Simulation summary

zircon-type O4PSc (I41/amd); HSE06; computed energy gap 6.7 eV [lab value: optical gap = 7.5 eV (powder, exciton peak in VUV luminescence excitation spectrum)]
AlTaO4 (I41md); DD-r²SCANH with spin-orbit coupling; computed energy gap 5.2 eV
Ag2MnHfS4 (Pm); r²SCAN+rVV10; computed energy gap 0.7 eV
BiPa2SbO8 (I-4m2); HSE06; computed energy gap 2.7 eV
LaScS3 (Cmcm), start: r²SCAN; GW (G0W0@r²SCAN); computed energy gap 1.7 eV
cubic perovskite CoH3Mg; r2SCAN; computed energy gap 1.2 eV
CuI (Cmcm); an optimally tuned hybrid with spin-orbit coupling; computed energy gap 3.4 eV [lab value: CuI (F-43m): band gap = 3.1 eV (approximate value)]
Ag2Al4Hg5Se12 (P21); r²SCAN+rVV10; computed energy gap 0.9 eV
Al4As2O9 (P-3c1); HSE06; computed energy gap 5.5 eV
La2O2Te (I4/mmm); HSE06; computed energy gap 2.8 eV
O5V2 (Pnma); HSE06; computed energy gap 3.6 eV [lab value: O5V2 (Pmmn): band gap = 2.2 eV]
cubic OSZr; HSE06; computed energy gap 3.5 eV